Calculated properties

According to r2SCAN, CrCoGe in P63/mmc has an average volume per atom of 12 Å3/atom. In the lab, it shows a volume of 12.43 Å³/atom (300 K, diffraction).
According to PBEsol, Sc5Te4 in I4/m has an average volume per atom of 26 Å3/atom.
According to r2SCAN, cubic yttrium monocarbide (YC) in Fm-3m has an average volume per atom of 16 Å3/atom.
According to r2SCAN, tetragonal ThSiTe in I4/mmm has an average volume per atom of 27 Å3/atom.
At the r2SCAN level, hexagonal Mg13Ag3 in P-6m2 shows an average volume per atom of 20 Å3/atom.
At the r2SCAN level, tetragonal NpNi2Si2 in I4/mmm shows an average volume per atom of 15 Å3/atom.
According to PBEsol, tetragonal Ti5SiSb2 in I4/mcm has an average volume per atom of 17 Å3/atom.
According to r2SCAN+rVV10, EuBe2N2 in I4/mcm has an average volume per atom of 11 Å3/atom.
According to r2SCAN, tetragonal SrCa2F6 in I4/mmm has an average volume per atom of 14 Å3/atom.
At the r2SCAN+rVV10 level, orthorhombic ZrFeSi in Pnma (spin polarization neglected) shows an average volume per atom of 15 Å3/atom.
At the r2SCAN level, Al3Hf16N12Br in P63/mmc (no spin) shows an average volume per atom of 14 Å3/atom.
At the r2SCAN level, Ca4Ir3O10 in P21/c shows an average volume per atom of 12 Å3/atom.
According to r2SCAN, orthorhombic Ti2NbGa in Cmcm has an average volume per atom of 16 Å3/atom.
According to r2SCAN, hexagonal ZrMoN2 in P6_3/mmc (spin polarization neglected) has an average volume per atom of 11 Å3/atom.
According to r2SCAN, tetragonal FeCo4Ni4 in I4/mmm has an average volume per atom of 11 Å3/atom.
According to r2SCAN, orthorhombic ordered Mg0.75Cd0.25S in Pmn2_1 has an average volume per atom of 23 Å3/atom.
According to r2SCAN, Hf2InN in P63/mmc has an average volume per atom of 17 Å3/atom.
At the r2SCAN level, Cd2Zn2Te3Se in Cmm2 shows an average volume per atom of 30 Å3/atom.
At the r2SCAN level, hexagonal TiNb4S8 in P6_3/mmc shows an average volume per atom of 18 Å3/atom.
At the r2SCAN level, Y2NiGe in Amm2 shows an average volume per atom of 22 Å3/atom.
According to r2SCAN+rVV10, InGe2SbTe5 in P3m1 has an average volume per atom of 30 Å3/atom.
At the HSE06+D3 level, orthorhombic Tl4AgBr4F in Immm shows an average volume per atom of 31 Å3/atom.
At the r2SCAN+rVV10 level, monoclinic Ba3IrIn in P2_1/c shows an average volume per atom of 38 Å3/atom.
According to r2SCAN+rVV10, tetragonal Zn2GeTe4 in I-4 has an average volume per atom of 30 Å3/atom.